Within PBEsol, Ti<sub>4</sub>SnC<sub>3</sub> (No. 194) is found to have an average volume per atom of 12 A^3/atom. Within r2SCAN+rVV10, TmScRh<sub>2</sub>Te<sub>2</sub> (No. 122) is found to have an average volume per atom of 21 A^3/atom. KPdF<sub>5</sub> (No. 19) was studied in r²SCAN, where its average volume per atom equals 14 A^3/atom. Within r2SCAN+rVV10, CaO<sub>2</sub> (calcium peroxide) (No. 142) is found to have an average volume per atom of 12 A^3/atom. Mo<sub>10</sub>Re<sub>3</sub>Al (No. 123) was studied in r²SCAN, where its average volume per atom equals 15 A^3/atom. Within r2SCAN+rVV10, HgAuTe<sub>5</sub> (No. 160) is found to have an average volume per atom of 28 A^3/atom. Within r²SCAN, Mg<sub>5</sub>Cd<sub>2</sub>Ga (No. 140) is found to have an average volume per atom of 21 A^3/atom. Within r²SCAN, CdSnP<sub>2</sub> (cadmium tin phosphide) (No. 33) is found to have an average volume per atom of 26 A^3/atom. Within r²SCAN, Ti<sub>4</sub>VN<sub>5</sub> (No. 87) is found to have an average volume per atom of 9 A^3/atom. Within r2SCANh, LiCr(TeO<sub>3</sub>)<sub>2</sub> (No. 143) is found to have an average volume per atom of 14 A^3/atom. Within r2SCAN+rVV10, Ga<sub>3</sub>WMo<sub>3</sub>Se<sub>11</sub> (No. 150) is found to have an average volume per atom of 23 A^3/atom. Within r²SCAN, TiW<sub>2</sub>C<sub>3</sub> (No. 166) is found to have an average volume per atom of 10 A^3/atom. Rh<sub>4</sub>AgP<sub>12</sub> (No. 204) was studied in r2SCAN+rVV10, where its average volume per atom equals 15 A^3/atom. Pt<sub>3</sub>GeO<sub>8</sub> (No. 12) was studied in HSE06, where its average volume per atom equals 10 A^3/atom. WO<sub>3</sub> (tungsten(VI) oxide) (No. 14) was studied in r2SCAN+U, where its average volume per atom equals 13 A^3/atom. As measured, WO3 (P4/nmm) has a volume of 13.83 Å³/atom (diffraction). Within r2SCAN+rVV10, GeS (germanium monosulfide) (No. 12) is found to have an average volume per atom of 24 A^3/atom. Experimentally, GeS (Pnma) has a volume of 20.48 Å³/atom (diffraction).